Simulation summary

PET-OMAD-S (machine-learned potential) gives silver a compression modulus of 112 GPa. When it is measured, the bulk modulus is 100 GPa (fcc). GFN1-xTB (tight binding) predicts that omega-phase titanium has a compression modulus of 143 GPa. In experiments on Ti (P6/mmm), the bulk modulus is 107 GPa (equation of state from high pressure-temperature diffraction). SevenNet-l3i5 (machine-learned potential) predicts that cubic lanthanum aluminate has a compression modulus of 196 GPa. In the lab, LaAlO3 (rhombohedral perovskite, R-3c) shows a bulk modulus of 177 GPa (XRD). PET-OMat-S (machine-learned potential) predicts that ordered MgS0.6Se0.4 [R3m] has a compression modulus of 49 GPa. GFN1-xTB (tight binding) gives CuAu-ordered Ga0.5Al0.5As a compression modulus of 62 GPa. PET-OMAD-S+D3(BJ) (machine-learned potential) gives yttrium scandium aluminum nitride (YSc2AlN4) [P2] a compression modulus of 185 GPa. SevenNet-l3i5 (machine-learned potential) predicts that rock-salt nickel oxide (remark: not the ground state) has a compression modulus of 163 GPa. In experiments on it, the bulk modulus is 191 GPa. AM05 gives S [P3221] (remark: doubtful: it relaxed to a cell whose proportions differ from the given one's by over 8%) a compression modulus of 7 GPa. As measured, S (orthorhombic, Fddd) has a bulk modulus of 7.7 GPa.